DFT results

| Compound | Space group | Case | experimental value | Functional | Volume [A^3/atom] |
|---|---|---|---|---|---|
| Ge2S3H2 | R-3 | under 6 GPa | - | r²SCAN+D3(BJ) | 16.5 |
| fcc iron | Fm-3m | -0.5% strain applied along the [110] axis | unstrained Fe (Fm-3m): volume = 11.89 Å³/atom (diffraction) | DFT (PBEsol) | 9.9 |
| Pt2Pb5 | R-3m | - | - | WC | 26.9 |
| CaC2-II | C2/c | - | CaC2 (P-1): volume = 16.32 Å³/atom (diffraction) | DFT (r2SCAN) | 16.1 |
| C2H4P4 | Cc | - | - | HSE06+D3 | 17.7 |
| ordered KInS1.5Te0.5 | C2 | +2% isotropic strain within the (010) plane | - | DFT (PBEsol) | 32.0 |
| HfZr2O6 | P-3m1 | - | - | MACE-MPA-0 (machine-learned potential) | 11.3 |
| ordered In0.8Ga0.2P0.4Sb0.6 | C2 | - | - | PET-OMat-S (machine-learned potential) | 24.6 |